First-principles data

Al2AgTi [P-6m2]; r2SCAN (remark: doubtful); EPC constant λ 0.394
HfRhCoAl [P4mm]; PBEsol (remark: doubtful); EPC constant λ 0.369
face-centered cubic Ir, [001], [110] shear strain component = +1.8%; PBEsol; EPC constant λ 0.401; mean free path of electrons at room temperature 9.032 nm; vs lab value: unstrained Ir (Fm-3m): electron–phonon coupling constant = 0.34 (by McMillan's formula, inverted McMillan formula from Tc and the Debye temperature)
RuHf [Pm-3m], cell parameters taken from TiRu; r2SCAN; EPC constant λ 0.126; mean free path of electrons at room temperature 51.56 nm
B2 RuZr, at 2 GPa; r2SCAN; EPC constant λ 0.159; mean free path of electrons at room temperature 35.44 nm
B2 MgLa [Pm-3m]; PBEsol (remark: doubtful); EPC constant λ 0.514
NiMoWNb [F-43m]; PBEsol (remark: doubtful); EPC constant λ 1.318; mean free path of electrons at room temperature 1.179 nm
rock-salt TiN; PBEsol; EPC constant λ 0.671; mean free path of electrons at room temperature 4.357 nm